Calculated properties

Zr-Ru-Fe-Sn compound ZrRuFeSn (space group F-43m), +1.6% uniaxial strain along [110] by DFT (LDA) => volume 15 A^3/atom
HfZrVN3 (space group P3m1) by DFT-PBEsol (remark: not the ground state; doubtful) => volume 11 A^3/atom
CdAl2S4 (space group I4/m) by DFT-HSE06 => volume 24 A^3/atom [experiment: CdAl2S4 (I-4): volume 22.82 Å³/atom (diffraction)]
YLu3Sb2Te2 (space group Cm) by DFT-r2SCAN => volume 28 A^3/atom
normal spinel Mg2SnO4 by DFT-r2SCAN => volume 11 A^3/atom
NiTeO (space group P4/nmm) by DFT-HSE06 (remark: doubtful: it relaxed to a cell whose proportions differ from the given one's by over 8%) => volume 21 A^3/atom
Ba-Sr-Pd-Ag compound Ba3SrPd4Ag2 (space group C2) by DFT-PBEsol => volume 25 A^3/atom
Li-Pt compound Li5Pt (space group P4/mmm) by DFT-r2SCAN => volume 17 A^3/atom
InGa3P2As2 (space group P3m1), at 4 GPa by DFT-r2SCAN => volume 22 A^3/atom
La4SnSe3 (space group I4/mmm) by MACE-MPA-0 (machine-learned potential) => volume 30 A^3/atom
GaNbO4 (space group C2/m), -1.5% biaxial strain in the (001) plane by r2SCAN+D3(BJ)-ATM => volume 12 A^3/atom [experiment: unstrained GaNbO4 (C2): volume 12.59 Å³/atom (diffraction)]
Cd2Be2S3Se (space group R3m), -1% uniaxial strain along [1-100] by r2SCAN+rVV10 => volume 20 A^3/atom
PbSi5 (lead silicide) (space group C2/m), -1.2% biaxial strain in the (001) plane by DFT-HSE06 => volume 22 A^3/atom
B2 NiMn, +3% uniaxial strain along [001] by MEAM (force field) => volume 12 A^3/atom [experiment: unstrained NiMn (Pm-3m): volume 13.23 Å³/atom (diffraction)]
BaCF (space group C2/m) by DFT-PBEsol => volume 21 A^3/atom
TiPt2S2Se4 (space group P3m1), -1% biaxial strain in the (0001) plane by r2SCAN+D3(BJ)-ATM => volume 21 A^3/atom
GaB3As4 (space group P-3m1) by SevenNet-l3i5 (machine-learned potential) => volume 15 A^3/atom
Au2P2Se3S (space group Cm) by rVV10 => volume 25 A^3/atom
Rb2CdF2Cl2 (space group I4/mmm), at 4.5 GPa by vdW-DF3-opt2 => volume 21 A^3/atom
Sc3InO (scandium indium oxide) (space group Pm-3m) by DFT (LDA) => volume 16 A^3/atom
CaTlSeCl (space group R3m) by r2SCAN+rVV10 => volume 29 A^3/atom
SrS2 (strontium sulfide) (space group I4/mcm) by DFT (LDA) => volume 22 A^3/atom
Cd4MgZnSe5Te (space group Cm) by r2SCAN0+SOC => volume 28 A^3/atom
ordered CaSe0.25Te0.75 (space group Cmmm), +1.5% uniaxial strain along [010] by DFT-PBEsol => volume 30 A^3/atom